[r2SCAN] Be2Al6O11 (space group C2/c): atomic volume = 8.5 Å³/atom
[r2SCAN] Hf5C4S2 (space group P-3m1): atomic volume = 15.0 Å³/atom
[r2SCAN+rVV10] Ba2VSe4 (space group P2_1/m): atomic volume = 30.1 Å³/atom
[r2SCAN+rVV10] CsPaAs2 (space group R-3m): atomic volume = 32.8 Å³/atom
[r2SCANh] Ag15InAl16Te8S24 (space group P1): atomic volume = 23.7 Å³/atom
[r2SCAN] Rb2Th4SbO4(AsO4)5 (space group C2): atomic volume = 15.1 Å³/atom
[r2SCAN] RuAuAl2 (space group P4/mmm): atomic volume = 14.4 Å³/atom
[r2SCAN+rVV10] AgZnGaTe3 (space group C222_1): atomic volume = 29.4 Å³/atom
[r2SCAN] Co9Sn4Ge7 (space group R-3m): atomic volume = 16.4 Å³/atom
[r2SCAN] Hf16NiAg8Te7 (space group P4mm): atomic volume = 22.3 Å³/atom
[r2SCAN+rVV10] Cd2Al3S6 (space group I-43m): atomic volume = 24.2 Å³/atom
[r2SCAN+rVV10] Nb3SeS3 (space group P21/m): atomic volume = 19.7 Å³/atom
[HSE06+D3] (C3AsN3F8)3(C3AsN3IF7) (space group P1): atomic volume = 14.4 Å³/atom
[r2SCAN] TaRh2 (space group Pnma): atomic volume = 15.1 Å³/atom
[r2SCAN] Ta2ReSn (space group P4/nmm): atomic volume = 19.1 Å³/atom
[r2SCAN] pyrochlore Sm2Ir2O7: atomic volume = 12.4 Å³/atom
[r2SCAN] Sc2TaCO2 (space group P6_3/mmc): atomic volume = 11.6 Å³/atom
[r2SCAN+rVV10] Cu4Al4Si7Se18 (space group C2): atomic volume = 23.6 Å³/atom
[r2SCAN] Ti3TaNbC4N (space group Cm): atomic volume = 10.5 Å³/atom
[PBEsol] cubic RbNbO3: atomic volume = 13.1 Å³/atom [observed: RbNbO3 (P-1): volume = 17.24 Å³/atom (diffraction)]
[r2SCAN] CsTb7Ni4Cu12Si14Sb2 (space group P4/mmm): atomic volume = 16.8 Å³/atom
[r2SCAN+rVV10] NaSbS2 (space group R-3m): atomic volume = 22.4 Å³/atom [observed: NaSbS2 (P-1): volume = 23.95 Å³/atom (diffraction)]
[r2SCAN+rVV10] Cs4Te3Se (space group Cmmm): atomic volume = 42.4 Å³/atom
[r2SCAN] RePt4 (space group I4/m): atomic volume = 15.0 Å³/atom